crystal  space group  case  method  result  observed
Al₂YTiO₆  P4/mmm  at 20 GPa  PET-OMat-S (machine-learned potential)  mean atomic volume 9.1 Å³/atom  -
rock-salt MgO  -  -  PBE  polycrystalline shear modulus in the Voigt-Reuss-Hill approximation 119.9 GPa; E_VRH 285.0 GPa; Poisson's ratio (Voigt–Reuss–Hill average) 0.188; longitudinal sound velocity v_l (polycrystalline) 9.453 km s⁻¹; transverse sound velocity v_t of the polycrystalline aggregate 5.857 km s⁻¹; elastic Debye temperature θ_D 905.5 K  shear modulus 129 GPa, Young's modulus 320 GPa (cubic), Poisson's ratio 0.18 (295 K, Voigt-Reuss-Hill average of measured elastic constants), longitudinal speed of sound 9.696 km/s (rock salt, 293 K, Hill average of single-crystal constants, resonance), transverse speed of sound 6.041 km/s, Debye temperature 946 K (periclase, single crystal)